Computed values

[DFT-HSE06] ordered MgSe0.25Te0.75 in R3m: a = 4.473 Å, c-axis length = 43.92 Å, calculated density = 3.660 g/cm^3, average nearest-neighbor distance = 2.707 Å, smallest interatomic separation = 2.572 Å
[DFT-r2SCAN] NbRh3 in Pm-3m, Pt substituting for Rh, 8.33% Pt: DOS near EF (about ±0.4 eV) = 0.576 states/eV per atom
[DFT (LDA)] MnZnCr3AlSe8 in R3m: maximum site-projected spin moment = 4.064 μ_B
[DFT-HSE06] LaIrIn2 (0 0 1) in Cmcm, 8.1 Å film: E_vac − EF = 3.74 eV
[DFT-r2SCAN] Ti4NiC2 in Cmcm, Mn(Ni) defect, 1 in 6: ΔE_sub = 1.44 eV
[DFT-r2SCAN] Ba2La2NiTe2O12 in R-3: a = 5.695 Å, c-axis length = 27.68 Å [experiment: a = 5.668 Å (12 K, powder neutron diffraction)]
[evGW0@r²SCAN] TiO2-II in Pbcn, Fe substituting for Ti, 1 in 8: computed largest eigenvalue gap in the neighborhood of the Fermi level = 1.621 eV, computed ε(lowest unoccupied) − ε(highest occupied) = 1.621 eV [experiment: TiO2 (Pbcn): optical gap = 3.18 eV (nanostructure, roughly, taken as an indirect gap, at an unstated temperature, by EELS and diffuse reflectance, on a nanocrystalline powder)]
[HSE12] molybdenum ditelluride in P-6m2: computed bandgap = 1.58 eV [experiment: MoTe2 (phase not stated): band gap = 1.0 eV (approximate)]
[DFT-PBEsol] In3Ga4Ge2 in P-62m: wavenumber of the lowest-lying optical phonon at the Brillouin zone centre (negative if imaginary) = 32.29 1/cm
[HISS] Sr2ZrAlO6 in Fm-3m, neutral Sr vacancy, 30-atom cell: DOS near EF (about ±0.4 eV) = 0.436 states/eV per atom
[DFT-PBEsol] CoCu6Al in P4/mmm, neutral Al vacancy, 32-atom cell: DOS near EF (about ±0.4 eV) = 0.578 states/eV per atom, net spin magnetization integrated over the cell = 0.000 μ_B, maximum site-projected spin moment = 1.278 μ_B
[PBEsol+DMFT] epsilon-Fe5Al8: largest long-lived d-shell local moment in the paramagnetic state = 1.298 μ_B, max. instantaneous d moment = 2.049 μ_B
[SOGGA] Sr2Pt4Ga3Sb in P-4m2: DOS near EF (about ±0.4 eV) = 0.426 states/eV per atom
[DFT-HSE06] Sr3Ag2 in R-3, Vac(Sr)⁰ defect (14-fold site), 30-atom cell, Ag-rich (remark: doubtful: it includes the strain energy of another functional's geometry): E_f = 0.49 eV
[r²SCAN+D3(BJ)] HfSnS4 in P3m1, La(Hf) defect (site 1 of 2), 1 in 6 (remark: doubtful): net spin magnetization integrated over the cell = 0.375 μ_B, maximum site-projected spin moment = 0.096 μ_B
[HSEsol] SrCuGe (1 1 0) in I4_1md, 7.6 Å film: E_vac − EF = 3.42 eV